DFT results

crystal  space group  system  functional  remark  result  experiment
(11-20) WZ indium phosphide surface  -  t_film = 4.2 Å  PBE  -  ionization potential 5.6 eV  InP (phase not stated): ionisation energy = 5.69 eV (photothreshold)
GaB2N2As  Cm  (010) surface, 7.5 Å film  LDA  -  average nearest-neighbor distance 1.668 Å; slab thickness between the outermost nuclei 6.930 Å; shortest interatomic distance 1.432 Å  -
(001) tantalum surface  Im-3m  t_film = 8.2 Å  PET-OMat-S (machine-learned potential)  -  surface energy γ 2.5 J m⁻²  Ta (bcc, Im-3m): mean surface energy = 2.8 J/m²
scacchite (manganese(II) chloride)  R-3m  two-dimensional (2D) nanosheet, 1L  LDA  not the ground state  magnetization M 1.7 μB per atom  -
(100) Ni2InBi surface  Pmn2_1  t_film = 6.1 Å  vdW-DF-cx  doubtful: it includes the strain energy of another functional's geometry  surface energy γ 1.3 J m⁻²  -
TaWS4  P-6m2  substitutional vanadium on the Ta site, 1-in-4 replacement  LDA  doubtful: it includes the strain energy of another functional's geometry  substitutional energy 0.4 eV  -
ordered Al0.5In1.5O3  R3  -  PBEsol+D3  -  enthalpy of formation -2.0 eV/atom  -
LuAP  R3c  -  MACE-MPA-0 (machine-learned potential)  -  enthalpy of formation -3.5 eV/atom  -
CdSeO3  Pnma  N substituting for O (1-fold site), 4.17% N  PBE+D3  -  total magnetization of the cell 1 μB; largest local magnetic moment (spin contribution) 0.461 μB  -
(001) cubic strontium disilicide surface  -  t_film = 4.9 Å  PBE+D3(BJ)  doubtful: it includes the strain energy of another functional's geometry  surface energy γ 1.1 J m⁻²  -
CuAu-ordered GaP0.5As0.5  -  substitutional Se on the As site, 25% Se doping  PBE  -  theoretical largest energy gap near the Fermi level 0.614 eV; theoretical gap between the highest occupied and lowest unoccupied levels 0.000 eV  undoped GaP0.5As0.5 (alloy, F-43m): band gap = 2.0 eV (300 K)
ordered Hg0.375Zn0.625S  Pm  -  PBE+D3(BJ)  -  enthalpy of formation -0.8 eV/atom  -